First-principles data

[HISS] HfSeTaTe3 (space group Pm), (001) in-plane biaxial strain of -2%: theoretical band-gap energy = 0.00 eV
[PBEsol] Pd2Se (space group P63/mmc), cell parameters taken from Pd2Te: theoretical band-gap energy = 0.00 eV; vs measured: unstrained Pd2Se (phase not stated): band gap 0 eV (a metal, no gap)
[PBEsol+DMFT] beta-MoGe2 (space group I4/mmm), -1.5% uniaxial strain along [100]: theoretical band-gap energy = 0.00 eV; vs measured: unstrained MoGe2 (phase not stated): band gap 0 eV (metallic, no gap)
[HSE06] ordered Mg0.5Hg0.5S (space group Cm), (001) in-plane biaxial strain of -2%: theoretical band-gap energy = 2.08 eV
[HSEsol] Ta7In (space group Cmmm): theoretical band-gap energy = 0.00 eV
[HSE06+D3] Cl2GeLa2 (space group R-3m), (0001) in-plane biaxial strain of +2.4%: theoretical band-gap energy = 0.94 eV
[HSE06] Fe3Pt2 (space group P63/mmc): theoretical band-gap energy = 0.00 eV
[MS0] BeMg2Te5Zn2 (space group I-4m2), -1.6% strain applied along the [110] axis: theoretical band-gap energy = 2.25 eV
[LDA] Cu3CS4 (space group I-42m), +1% uniaxial strain along [001], other dimensions held: theoretical band-gap energy = 0.00 eV
[rev-vdW-DF2] ordered Bi2S0.5Se0.5Te2 (space group R3m), uniaxial [11-20] strain of +2%, laterally clamped (remark: doubtful: the gap is so narrow that the bands may be crossed or inverted): theoretical band-gap energy = 0.13 eV
[BLYP] Ga2Al4AsBi5 (space group P3m1): theoretical band-gap energy = 0.00 eV
[HSE06+D3] BiSbTe3 (space group R3m): theoretical band-gap energy = 0.59 eV
[LDA] PbTe2Zn (space group R3m): theoretical band-gap energy = 0.65 eV
[SOGGA] As4O7S (space group P-1), at 6 gigapascals: theoretical band-gap energy = 2.23 eV
[r2SCAN] ordered InAlAs0.5P2.5 (space group I-4m2): theoretical band-gap energy = 0.00 eV
[PBEsol+SOC] Al2CrGe2Nb3 (space group P3m1) (remark: not the ground state): theoretical band-gap energy = 0.00 eV
[evGW0@r²SCAN] calcium thioaluminate (space group I422), +0.8% strain applied along the [100] axis: theoretical band-gap energy = 5.38 eV; vs measured: CaAl2S4 (Fddd): optical gap 4.83 eV (at 13 K, by optical absorption, on a single crystal)
[PBEsol+DMFT] GeMn4V3 (space group R-3m): theoretical band-gap energy = 0.00 eV
[LDA] AsPSe8Ti2 (space group C2/m), -3.6% (001) biaxial strain, out-of-plane dimension fixed: theoretical band-gap energy = 0.00 eV
[LDA] aluminum tetraoxycarbide (space group Cmc21), (001) in-plane biaxial strain of +1%: theoretical band-gap energy = 3.75 eV
[AM05] galena (PbS) (space group Fm-3m): theoretical band-gap energy = 0.31 eV; vs measured: band gap 0.41 eV (cubic, 298 K)
[r2SCAN] AgCrLiO4 (space group I-4), cell parameters taken from LiAgMoO4: theoretical band-gap energy = 1.95 eV
[LDA] ordered Ta0.25Nb0.75B (space group Pm-3m), uniaxial [110] strain of +1.6%, laterally clamped: theoretical band-gap energy = 0.00 eV
[PBEsol] CoFe3Ni6Pd2 (space group P4mm), (110) in-plane biaxial strain of +1.5%: theoretical band-gap energy = 0.00 eV